{"compound": "trigonal C5 Pb1 Si4", "space_group": "No. 156", "method": "TPSSh", "computed minimum vertical band gap [eV]": 1.627}
{"compound": "MgHgSe2", "space_group": "C2/m", "method": "HSE06@PBE", "computed VBM–CBM gap [eV]": 1.77}
{"compound": "monoclinic Be2 Se3 Zn1", "space_group": "No. 9", "method": "HSE06", "mean Zn–neighbor distance (4 nearest neighbors) [angstrom]": 2.442}
{"compound": "tetragonal Au1 Mg1 Si2 Sr1", "space_group": "No. 119", "method": "PBEsol", "computed VBM–CBM gap [eV]": 0.00}
{"compound": "Rb2SnF2Cl4", "space_group": "C2/m", "system": "on the lattice of Rb2GeF2Cl4", "method": "PET-MAD-S 1.6 (machine-learned potential)", "remark": "without LO-TO splitting", "top zone-centre optical mode [1/cm]": 529}
{"compound": "Cu2Al3", "space_group": "P-3m1", "system": "+2% uniaxial strain along [11-20], other dimensions held", "method": "HSE06", "DOS near EF (about ±0.2 eV) [states/eV per atom]": 0.224, "strain energy per atom [meV per atom]": 3.527, "longitudinal stress in uniaxial tension (+) or compression (−) [GPa]": 3.466}
{"compound": "Ag2CoSnS4", "space_group": "I-42m", "system": "-1.6% biaxial strain in the (100) plane", "method": "HSE06", "computed VBM–CBM gap [eV]": 1.56}
{"compound": "monoclinic Mn4 S1 Se3", "space_group": "No. 8", "system": "with the lattice vectors of Zn4SSe3", "method": "r²SCAN+rVV10", "DOS near EF (about ±0.2 eV) [states/eV per atom]": 0.191, "electron spin polarization in an energy window around EF [%]": -56.31, "maximum spin magnetic moment on a single atom [μB]": 4.421}
{"compound": "hexagonal Ge1 Si1", "space_group": "No. 186", "method": "PBEsol", "remark": "without LO-TO splitting", "top zone-centre optical mode [1/cm]": 406, "expt.": "Si0.5Ge0.5 (diamond-type random alloy, Fd-3m): highest zone-centre phonon = 490 cm⁻¹ (film, 300 K, Raman scattering)"}
{"compound": "tetragonal As5 In6 Sb1", "space_group": "No. 115", "method": "LDA", "E_f [eV per atom]": -0.18}
{"compound": "tetragonal Ag2 Mn1 S4 Sn1", "space_group": "No. 121", "method": "PBEsol+U", "magnetic moment [μB/atom]": 0.00}
{"compound": "CdZnSi2SbP3", "space_group": "P1", "system": "at 8 GPa", "method": "LDA", "cell volume per atom [A^3/atom]": 19.5}
{"compound": "monoclinic In1 S1", "space_group": "No. 12", "method": "AFQMC", "cohesive energy [eV per atom]": 3.501}
{"compound": "monoclinic Mg1 Se3 Te2 Zn4", "space_group": "No. 8", "method": "r²SCAN", "static εr": 9.4}
{"compound": "rhombohedral LaFeO3", "space_group": "R-3c", "system": "-2% uniaxial strain along [0001]", "method": "PET-OMat-S (machine-learned potential)", "strain energy per atom [meV per atom]": 3.324, "longitudinal stress in uniaxial tension (+) or compression (−) [GPa]": -4.361}
{"compound": "monoclinic Ge1 Si1 Ti2", "space_group": "No. 10", "method": "LDA (VWN)", "computed VBM–CBM gap [eV]": 0.00}
{"compound": "tetragonal B1 Cu1 Hg2 S4", "space_group": "No. 82", "method": "PET-OMAD-S (machine-learned potential)", "compression modulus [GPa]": 81}
{"compound": "tetragonal Cu2 Fe1 I4", "space_group": "No. 121", "method": "HSE06", "computed VBM–CBM gap [eV]": 2.60}
{"compound": "trigonal Al2 C2 Mo1 Ta3", "space_group": "No. 156", "method": "HSE06", "remark": "doubtful: it includes the strain energy of another functional's geometry", "E_f [eV per atom]": -0.54}
{"compound": "rhombohedral As4 Ga4 Hg1 Se1", "space_group": "No. 160", "method": "r²SCAN+rVV10", "remark": "doubtful: it includes the strain energy of another functional's geometry", "E_f [eV per atom]": -0.39}
{"compound": "orthorhombic Ag3 Au5", "space_group": "No. 38", "method": "PBEsol", "E_f [eV per atom]": -0.04}
{"compound": "tetragonal Au2 Cd3 Ir1", "space_group": "No. 123", "method": "PBEsol", "remark": "doubtful: it relaxed to a cell whose proportions differ from the given one's by over 8%", "single-crystal elastic constant C33 [GPa]": 151.3, "single-crystal elastic constant C44 [GPa]": 51.61, "VRH Poisson's ratio": 0.398, "aggregate compressional wave velocity VP [km/s]": 3.474, "vt (polycrystal) [km/s]": 1.429, "Debye temperature from elastic constants [K]": 185.7}
{"compound": "tetragonal Ag1 Al1 Ga1 K1 S4", "space_group": "No. 82", "method": "PBEsol", "cell volume per atom [A^3/atom]": 23.1}
{"compound": "tetragonal Cu2 O2 Sr1", "space_group": "No. 141", "system": "under biaxial strain of +0.5% in the (001) plane", "method": "HSE06", "computed minimum vertical band gap [eV]": 3.246, "expt.": "unstrained Cu2 O2 Sr1 (I41/amd): band gap = 3.3 eV (298 K)"}
{"compound": "tetragonal Bi1 Ga2 Nb4 Rh4 Sb1", "space_group": "No. 82", "method": "MACE-MPA-0 (machine-learned potential)", "cell volume per atom [A^3/atom]": 19.4}
{"compound": "NbTi2Mo", "space_group": "Fm-3m", "method": "HSE12s+SOC", "computed VBM–CBM gap [eV]": 0.00}
{"compound": "zincblende BeSe", "space_group": "No. 216", "system": "sheared by +3.38% between the [001] and [110] axes", "method": "LDA", "computed VBM–CBM gap [eV]": 3.66, "expt.": "unstrained BeSe (adamantine, F-43m): band gap = 4.3 eV (300 K)"}
{"compound": "KN3", "space_group": "R-3m", "method": "PBEsol", "Debye temperature from elastic constants [K]": 208.2}
{"compound": "triclinic Cd2 Mg2 S5 Se1 Zn2", "space_group": "No. 1", "method": "HISS", "cell volume per atom [A^3/atom]": 22.8}
{"compound": "monoclinic Al3 In3 P5 Sb1", "space_group": "No. 8", "method": "HSE06", "cell volume per atom [A^3/atom]": 24.3}
{"compound": "tetragonal Mg1 Pb1 Sb4 Si2", "space_group": "No. 82", "system": "with the lattice vectors of MgCdSi2Sb4", "method": "PBEsol", "mean nearest-neighbour distance [angstrom]": 2.614, "average Pb-site bond length (4 nearest neighbors) [angstrom]": 2.971}
{"compound": "cubic Fe1 Pd7", "space_group": "No. 225", "method": "EAM (force field)", "cell volume per atom [A^3/atom]": 14.4}